formula; symmetry; experiment; theory; V/N [Å³/atom]
corundum vanadium(III) oxide; -; volume = 9.88 Å³/atom (diffraction); PBEsol; 9.4
Al2GaIn2N6Sc; Cm; -; r2SCAN; 12.9
Ta2Nb2P3N; C2; -; PBEsol; 14.4
α-germanium selenide; Pnma; volume = 22.57 Å³/atom (diffraction); rev-vdW-DF2; 23.4